Simulation summary

optB86b-vdW gives tetragonal Sr2MgMoO6 (+1.2% uniaxial strain along [100]) a calculated band gap of 2.27 eV. Experimentally, unstrained Sr2MgMoO6 (I4/m) has a band gap of 2.7 eV (powder, diffuse reflectance).